Formula & Space group & Case & experiment & Method & Remark & Formation enthalpy [eV/atom] \\
\hline
intermetallic HfCoAl & P-62m, no. 189 & - & - & BLYP & doubtful: it includes the strain energy of another functional's geometry & -0.58 \\
cesium rubidium palladium selenide (CsRb3Pd2Se4) & Cm, no. 8 & - & - & vdW-DF-cx & doubtful: it includes the strain energy of another functional's geometry & -0.90 \\
HfZr3Se4H8 & R3m, no. 160 & - & - & PET-OMAD-S (machine-learned potential) & - & -0.87 \\
NaBH4 & P42/nmc & - & NaBH4 (Fm-3m): formation enthalpy = -183.4 kJ/mol (powder, 298.15 K, calorimetry of hydrolysis in aqueous HCl) & DFT (r2SCAN) & - & -0.39 \\
Ru4NiGe5 & C2/m & - & - & r2SCAN+rVV10 & doubtful: it includes the strain energy of another functional's geometry & -0.13 \\
Bi4SO3Te2 & C222, no. 21 & - & - & DFT (r2SCAN) & - & -0.68 \\
HfZr5FeAs2 & Amm2 & - & - & PET-OMat-S (machine-learned potential) & - & -0.67 \\
Hf3PdNiCuAl3 & P-6, no. 174 & - & - & rVV10 & doubtful: it includes the strain energy of another functional's geometry & -0.56 \\
Sb2Ga2STe5 & Cm, no. 8 & - & - & PET-MAD-S 1.6 (machine-learned potential) & doubtful: it includes the strain energy of another functional's geometry & -0.21 \\
intermetallic WNi2Pt4Cu5 & Cm, no. 8 & - & - & DFT-PBEsol & - & -0.14 \\
SrCo3Rh2P2 & Cm & - & - & DFT (r2SCAN) & - & -0.47 \\
TiPtCu4 & F-43m & - & - & PET-MAD-S 1.6 (machine-learned potential) & - & -0.31 \\
InGa4As2Sb3 & R3m, no. 160 & - & - & hybrid DFT (HSE06) & doubtful: it includes the strain energy of another functional's geometry & -0.30 \\
intermetallic Fe5Pt & R-3m, no. 166 & - & - & DFT (r2SCAN) & not the ground state & 0.44 \\
cobalt vanadium sulfide (CoVS3) & P2_1/m, no. 11 & - & - & DFT (r2SCAN) & - & -0.83 \\
TaW3Mo4 & P2/m & - & - & hybrid DFT (HSE06) & - & -0.06 \\
CdHg4SeTe4 & Imm2, no. 44 & - & - & DFT-PBEsol & - & -0.20 \\
Sb2STe2 & R-3m, no. 166 & nanosheet, 1 layer & - & r2SCAN+rVV10 & - & -0.15 \\
Ti2Ni2GeSi & Pmc2_1, no. 26 & - & - & DFT (r2SCAN) & - & -0.79 \\
vanadium indium oxide (VInO3) & R3c, no. 161 & - & - & DFT (r2SCAN) & - & -2.22 \\
Y2InGaAl3N7 & Cm, no. 8 & - & - & vdW-DF & doubtful: it includes the strain energy of another functional's geometry & -1.15 \\
gallium aluminum phosphide (Ga3Al2P5) & Imm2, no. 44 & - & - & mBEEF & doubtful: it includes the strain energy of another functional's geometry & -0.58 \\
intermetallic Sr2Ag3GaAl4 & P-4m2, no. 115 & - & - & DFT (r2SCAN) & - & -0.30 \\
intermetallic SrAu2Zn2 & P4/nmm, no. 129 & - & - & GAM & doubtful: it includes the strain energy of another functional's geometry & -0.15 \\